With r2SCAN meta-GGA, we obtain for CaSnSiO5 (C2/c, no. 15) a static εr of 17.8. When CaSnSiO5 (C2/c) is measured, the static permittivity is 11.4 (polycrystal, microwave dielectric measurement). Calculations on zircon-type TbPO4 with PBE+D3 yield a static εr of 9.0. In the lab, it shows a static permittivity of 8.5 (ceramic, microwave frequency). With r2SCAN+D4, we obtain for alpha-TeO2 (P4_12_12, no. 92) a static εr of 21.5. In the lab, TeO2 (P41212) shows a static permittivity of 23.4 (single crystal, 298 K). With r2SCANh, we obtain for zinc-blende GaP (F-43m) a static εr of 10.9. In experiments on GaP (F-43m), the static permittivity is 11.1 (cubic).